Calculated properties

formula  symmetry  case  theory  remark  theoretical band gap [eV]  measured
Ag2Cu3Al2  C2/m  -  GGA-PBEsol  -  0.00  -
ordered Ge0.4Si0.6  C2/c  -  r²SCAN  -  0.75  -
CrB-type yttrium monosilicide(001) surface  Cmcm  5.7 Å thick  r2SCAN+D3(BJ)-ATM  -  0.00  bulk YSi (Cmcm): band gap = 0 eV (metallic, no gap)
Nb3Ru  Cmcm  -  r²SCAN  -  0.00  -
IrIn2BiO8  Cmmm  -  r2SCAN+rVV10  not the ground state  0.19  -
Ni6Mn5Fe  C2/m  -  r²SCAN  doubtful: it relaxed to a cell whose proportions differ from the given one's by over 8%  0.00  -
MgCdSSe(11-20) surface  P3m1  4.2 Å thick  mBEEF  -  3.29  -
Ba2TbNbO6(100) surface  I4/m  11.9 Å thick  GGA-PBEsol  -  0.22  -
ZrSe2 (zirconium diselenide)  R-3m  ultrathin sheet, 4-layer-thick film  N12-SX  -  1.05  ZrSe2 (P-3m1): band gap = 1.1 eV (film, doped, 1 layer, 300 K, ARPES)
Ca4PtAu  C2/c  (001) surface, 5.5 Å film  HSE06  -  0.00  -
Mg6Y2Zr(11-20) surface  P6/mmm  8.9 Å thick  HSE12s  -  0.00  -
ZrTi2PdNi3P4  Pm  -  PBEsol+DMFT  -  0.00  -
CaCoNi2Ga4(11-20) surface  R-3m  6.0 Å thick  HSE06  -  0.00  -
Ag4Zn5Al  P4/mmm  (110) surface, 7.9 Å film  r2SCAN+SOC  -  0.00  -
LuSn2  -  (001)-oriented slab, t ≈ 8 Å, outermost Lu atoms replaced with Y  HSE12s  -  0.00  -
Sc2Cu2Sn  Cmmm  -  HSE06  -  0.00  -
Zr3N2  R3m  (11-20) surface, 8.0 Å film  HISS  -  0.00  -
Sc5Pd4Al(110) surface  P4/mmm  9.3 Å thick  BEEF-vdW  -  0.00  -
RbNaCd2Bi2  P4mm  -  GGA-PBEsol  -  0.00  -
AuCuSi(110) surface  F-43m  6.1 Å thick  vdW-DF3-opt1  -  0.00  -
Cu2Sn3Pb  Pn-3m  -  HISS  -  0.00  -
UPdSn  P6_3/mmc  -  PBEsol+D3(BJ)  -  0.00  band gap = 0 eV (CaIn2 type, a metal, no gap)
Ti2Mo3(11-20) surface  R-3m  11.0 Å thick  GGA-PBEsol  -  0.00  -
WHg2TlF6  Immm  (010) surface, 7.8 Å film  HISS  -  0.00  -
Ru2Co3Ni2  Cm  -  HSE06  -  0.00  -
GaGeSe  R-3m  ultrathin sheet, 1L nanosheet  HSE06+D3  -  1.36  -
TaNb3Zn12  P-6m2  -  HSE06  -  0.00  -
Mg2WTeO8  P2  -  RS-DDH  -  5.19  -
DyNbO4 (dysprosium niobate)  C2/c  -  HSEsol  -  4.88  band gap = 4.93 eV (monoclinic fergusonite, powder, UV-vis diffuse reflectance)
Ti2Nb2CN3(110) surface  P4/mmm  10.8 Å thick  HSE06  -  0.00  -
Sc5Ru4In(101) surface  P4/mmm  9.4 Å thick  HISS  -  0.00  -
Y3PtZn2(11-20) surface  P-3m1  9.8 Å thick  HSE06  -  0.00  -